Computed values

| compound | symmetry | system | theory | atomic volume [Å^3/atom] | expt. |
|---|---|---|---|---|---|
| Bi3InS6 | P21/m | - | r2SCAN+rVV10 | 24 | - |
| ScHf8TiN12 | C2/m | - | LDA | 12 | - |
| NdTbGaAlO6 | P-1 | - | HSE06 | 11 | - |
| LaTi3VN5 | Pmmn | spin polarisation off | r2SCAN | 11 | - |
| HgSn13Se26 | P-1 | - | r2SCAN+rVV10 | 27 | - |
| TaMoO4 | P-421m | - | HSE06 | 12 | - |
| Ni2Pd4AgAu3 | C2/m | - | r2SCAN | 15 | - |
| InS | Pnnm | - | r2SCAN | 25 | volume 23.29 Å³/atom (diffraction) |
| NaCl-type NpN | - | - | r2SCAN | 15 | - |
| AgAuSc2O4 | P2/c | - | r2SCAN+rVV10 | 14 | - |
| Mg2In2SeS4 | P-3m1 | - | r2SCAN+rVV10 | 23 | - |
| ordered BeSe0.75S0.25 | P63mc | - | HSE06 | 16 | - |
| Y4Mg3Si2 | P2/m | - | r2SCAN | 25 | - |
| Ti25Mo5N29 | P4 | - | r2SCAN | 10 | - |
| Ba20OTe19 | P-1 | - | r2SCAN+rVV10 | 43 | - |
| Ti2AgC | R-3m | - | r2SCAN | 14 | - |